Calculated properties

Task: estimate the the study of adsorption in HSE06+D4 (starting from r²SCAN+rVV10's structures) result for the (0001) surface of Cu2ReCl6 [R-3] (slab: large).
Answer: adsorption energy of CO by HSE06+D4 -0.58 eV

Task: estimate the hybrid DFT (HSE06) result for Y5N3Te3 [Cmcm].
Answer: calculated band gap 1.71 eV

Task: estimate the r²SCAN+rVV10, against HSE06's band edges result for interstitial H in Cs6AgI5 [P-3m1].
Answer: defect's donor level, below the conduction-band bottom 1.46 eV, defect's acceptor level, above the valence-band top 2.34 eV and defect's deepest level, from the nearer band edge 1.45 eV

Q: What does DFT-PBEsol give for a neutral N vacancy in Zr15WO9N16 [R3] (N-rich)?
A: The formation energy is 0.88 eV.

Q: What does DFT (r2SCAN) give for Chevrel-phase Mo3Li2S4?
A: The density is 4.78 g/cm³, the energy above competing phases is 23 meV/atom and the cohesive energy is 4.60 eV/atom.

Task: estimate the DFT (r2SCAN) result for the (010) surface of Sr6Sn2O [P21/c].
Answer: surface energy 0.49 J/m2

Q: What does r²SCAN+rVV10 give for the (0001) surface of KPtGa2 [P-3m1]?
A: The work function is 2.62 eV.

Task: estimate the r²SCAN+U result for V2NiO6 [Pmc21, no. 26].
Answer: volume 12.4 Å³/atom
Experimentally, V2NiO6 (P-1) has a volume of 10.88 Å³/atom (diffraction).

Task: estimate the r²SCAN+rVV10 result for NaSn6Ge24WTe32 [R3m].
Answer: formation energy -0.07 eV/atom

Task: estimate the r²SCAN+rVV10 result for the (107) surface plane of ordered Sn0.1Ge0.9 [I-4m2, no. 119].
Answer: surface energy 1.17 J/m2

Task: estimate the DFT (r2SCAN) result for Ta2Tl3K8O6F9 [I4mm, no. 107].
Answer: density 5.09 g/cm³ and cohesive energy 4.60 eV/atom

Task: estimate the DFT (r2SCAN) result for Al5O10As [P1, no. 1] (species: O2).
Answer: energy to give off O2 3.10 eV per molecule and mass that the first step gives off as O2 4.3 %

Q: What does DFT (r2SCAN) give for InTa36Si17C18 [R3m, no. 160]?
A: The density is 12.22 g/cm³, the energy above competing phases is 85 meV/atom, the cohesive energy is 7.57 eV/atom and the states at Fermi level is 0.30 per eV per atom.

Task: estimate the DFT (r2SCAN) result for an interstitial He atom (He_{i}) in Gd2BaO4 [Pnma, no. 62].
Answer: binding energy of one added He atom -1.19 eV, volume that one added He atom takes up 3.7 Å³ and change of the cell's net moment with one He atom added 0.00 μB

Q: What does the study of a defect in HSE06 (with r²SCAN+rVV10's lattice and size correction) give for a Br substitutional on Te (BrTe) in Al3SbTe6 [P-31c, no. 163]?
A: The Br's donor level below the conduction-band bottom, by HSE06 is 1.07 eV, the defect's acceptor level by HSE06, above the valence-band top is 1.18 eV and the defect's deepest level by HSE06, from the nearer band edge is 1.07 eV.

Q: What does DFT (r2SCAN) give for the (010) surface plane of Cd7Ca8As6Se6 [Cm, no. 8]?
A: The surface energy is 0.76 J/m2.